formula; space group; case; theory; mean atomic volume [A^3/atom]; experimental value
CrPb; P2_1, #4; -; PBEsol; 20.4; -
ZrIr2Au; P4/mmm, #123; [001] axis strained uniaxially by +2%; PBEsol; 16.0; -
SbP5; Cm, #8; -; r2SCAN+D3(BJ); 20.5; -
InN; -; -; WC; 15.4; volume = 15.39 Å³/atom (diffraction)
HfTiZr4Si4; P4/m, #83; +1% (001) biaxial strain; PET-OMat-S (machine-learned potential); 18.3; -
Sb4SeTe5; Imm2, #44; -; r2SCAN-L; 31.5; -
C4N5S3; P-1, #2; under 1 GPa; HSE06+D3(BJ); 12.8; C4N5S3 (P-1) at ambient pressure: volume = 14.26 Å³/atom (293 K, diffraction)
Ni2Si; Fm-3m, #225; -; LDA; 11.7; Ni2Si (P63/mmc): volume = 10.22 Å³/atom (diffraction)
Sr4Bi2O; I4/mmm; -; r2SCAN; 31.7; -
Ti5Ir3; Im-3m, #229; -; HSE06; 14.8; -
HfTiRuFe; P4mm, #99; -; TM; 14.7; -
In5P2BiSb2; R3m, #160; -; r2SCAN; 31.8; -
Al6Si5; R-3c; at 20 GPa; PET-OMAD-S (machine-learned potential); 15.9; -
TiSi; Cmmm, #65; -; SG4; 14.1; -
Ga4NSb3; P3m1, #156; -; PET-OMAD-S (machine-learned potential); 24.0; -
PbSn4S5; R-3m, #166; [0001] axis strained uniaxially by +2.4%; PET-OMat-S (machine-learned potential); 25.5; -
SiC; P4_122, #91; -; PET-MAD-S 1.6 (machine-learned potential); 11.1; SiC (R3m): volume = 10.35 Å³/atom (diffraction)
LiNbCoAl; F-43m, #216; [110] axis strained uniaxially by -0.8%; r2SCAN; 12.9; -
Na3Ba3As2Bi; P-62m, #189; under 3 GPa; PBEsol; 28.7; -
MgPbSnTe3; P3m1, #156; [0001] axis strained uniaxially by +1.5%; PBEsol; 30.3; -
Ag3GeF7; R3m, #160; [11-20] axis strained uniaxially by +3%; SevenNet-l3i5 (machine-learned potential); 14.0; -
Al2Te3; I4_1md, #109; -; PET-MAD-S 1.6+D3(BJ) (machine-learned potential); 34.6; -
ZrSiC2; P3m1; -; PBEsol; 13.2; -
TlCrO2Cl2; Pmm2, #25; (100)-layered antiferromagnetic order; rVV10; 18.6; -